formula, symmetry, system, theory, remark, result, experiment
AlCu, R-3m, -, DFT (PBE), -, mean density of states in a window of roughly ±0.2 eV centred on EF 0.313 states/eV per atom; Fermi velocity averaged over the Fermi surface 9.725 10⁵ m/s; E − E(P-1) 102.2 meV/atom, -
MgO, -, "(111) plane strained biaxially by +4.5%, remaining dimensions unchanged", DFT (PBEsol), -, minimum optical phonon frequency ω_min at the Γ point (imaginary modes negative) 308.9 cm⁻¹; mean electronic dielectric constant ε∞ 3.300; long-wavelength refractive index n∞ averaged over polarisation directions 1.817; refractive index difference ne − no -0.017, "unstrained MgO (Fm-3m): electronic permittivity = 2.95 (table mostly at 300 K); unstrained MgO (periclase, Fm-3m): refractive index = 1.74 (visible light)"
MgCdZnO3, P3m1, -, MACE-MPA-0 (machine-learned potential), -, minimum optical phonon frequency ω_min at the Γ point (imaginary modes negative) 31.17 cm⁻¹, -
ordered Hf1.5Zr1.5Al3C5, P3m1, P = 2.5 GPa, DFT (PBEsol), -, mean density of states in a window of roughly ±0.4 eV centred on EF 0.090 states/eV per atom, -
ordered In0.5Al0.5P, Pmn2_1, -, DFT (PBEsol), without LO-TO splitting, highest Γ-point phonon frequency 425 cm⁻¹, -
B13Si2, R-3m, -, DFT (PBE), -, minimum optical phonon frequency ω_min at the Γ point (imaginary modes negative) -234.3 cm⁻¹, -
alpha-PbO2-type SnO2, Pbcn, -, PET-MAD-S 1.6 (machine-learned potential), -, atomic volume 11.9 Å³ per atom, SnO2 (P42/mnm): volume = 11.92 Å³/atom (diffraction)
LaLuH6, R-3m, -, PET-OMat-S (machine-learned potential), -, minimum optical phonon frequency ω_min at the Γ point (imaginary modes negative) 22.85 cm⁻¹, -
Si5C4Ge, Imm2, -, SCAN, -, mean density of states in a window of roughly ±0.2 eV centred on EF 0.074 states/eV per atom, -
NaCl-type CaTe, -, under uniaxial strain of -2% in the [001] direction, HSE06@PBE, -, computed min. direct gap 3.474 eV, -
ordered In0.5Ga0.5S0.5Se0.5, -, "sheet, both in-plane lattice constants changed by -1%", r2SCAN meta-GGA, -, directionally averaged hole effective mass (harmonic mean) 0.298 m_e; energy relative to the unstrained structure 1.937 meV/atom; mean in-plane 2D stress (positive = tensile) -0.948 N/m, -
AgCoGaF6, P321, -, PBE+U, -, maximum local spin moment 2.810 μ_B, -
ordered HTa0.5Nb0.5O3, R3, -, DFT (PBEsol), -, density 6.932 g/cc; avg. NN distance rNN 1.550 Å; a 4.646 Å; unit-cell parameter c 14.30 Å; average nearest-neighbor distance at the 6-coordinate H site 2.156 Å, -
cubic SrZrO3, -, -, DFT (PBE), -, Hill-averaged Poisson ratio 0.253; longitudinal sound velocity vl (polycrystalline) 7.260 km s⁻¹; polycrystalline shear wave velocity 4.177 km s⁻¹; ΘD (elastic) 566.9 K, SrZrO3 (Pnma): Poisson's ratio = 0.25
CoAg, Cmmm, -, SevenNet-l3i5 (machine-learned potential), -, atomic volume 14.5 Å³ per atom, -
MnHg2S3, I-4m2, "(100) biaxial strain, ε = +1%", DFT (PBEsol), -, magnetic moment 0.00 μ_B/atom, -
ordered Sr0.5Ca0.5F2, R-3m, -, DFT (PBE), -, minimum optical phonon frequency ω_min at the Γ point (imaginary modes negative) 116.4 cm⁻¹, -
VTiTaC3, I4mm, "(001) biaxial strain, ε = +1.6%", DFT (PBEsol), -, a 3.097 Å; unit-cell parameter c 12.79 Å; density 8.552 g/cc; avg. NN distance rNN 2.082 Å; d_min(Ti–first shell) 2.061 Å; largest Ti–ligand distance in the first coordination shell 2.196 Å, -
ErZrC2, R-3m, -, SevenNet-0 (machine-learned potential), -, formation enthalpy -0.53 eV atom⁻¹, -
VWS4, Cm, -, PBE+D3(BJ), -, average nearest-neighbor distance at the 6-coordinate V site 2.353 Å, -
Sn5Si3, P3m1, -, GFN1-xTB (tight binding), -, minimum optical phonon frequency ω_min at the Γ point (imaginary modes negative) 16.22 cm⁻¹, -
Ir2Co3Ni, C2/m, under uniaxial strain of +1.2% in the [001] direction, DFT (PBEsol), -, computed bandgap 0.00 eV, -
Mg2TlZn, F-43m, on the lattice of Mg2TlAl, PBEsol+D3(BJ)-ATM, -, mean density of states in a window of roughly ±0.2 eV centred on EF 0.437 states/eV per atom; Fermi velocity averaged over the Fermi surface 12.27 10⁵ m/s, -
gahnite (ZnAl2O4), -, -, revPBE, -, atomic volume 9.9 Å³ per atom, volume = 9.44 Å³/atom (diffraction)
Hf3Ti4N7, Immm, -, PET-MAD-S 1.6 (machine-learned potential), -, formation enthalpy -1.95 eV atom⁻¹, -
HfZrCuAl, F-43m, -, DFT (PBE), -, atomic volume 18.4 Å³ per atom, -
paraelectric hexagonal YMnO3, P63/mmc, -1% biaxial strain in the (10-10) plane, DFT (PBE), -, computed bandgap 0.00 eV, "unstrained YMnO3 (hexagonal, P63cm): optical gap = 1.28 eV (single crystal, 298 K, absorption edge)"
BiSbTe3, R3m, -, PBE+D3(BJ), -, elastic stiffness constant C44 36.47 GPa, -
NiAl, R-3m, +0.8% biaxial strain in the (0001) plane, DFT (PBE), -, atomic volume 12.8 Å³ per atom, unstrained NiAl (Pm-3m): volume = 11.96 Å³/atom (diffraction)
HfZr3Mo2N6, P-3m1, -1% biaxial strain in the (11-20) plane, DFT (PBEsol), -, out-of-plane strain normal to (11-20) 0.797 %, -
CoNi2WO6, R3, -, SevenNet-l3i5 (machine-learned potential), -, minimum optical phonon frequency ω_min at the Γ point (imaginary modes negative) 92.22 cm⁻¹, -
AuPtCd2Pb2, F222, -, SevenNet-l3i5 (machine-learned potential), -, minimum optical phonon frequency ω_min at the Γ point (imaginary modes negative) 24.88 cm⁻¹, -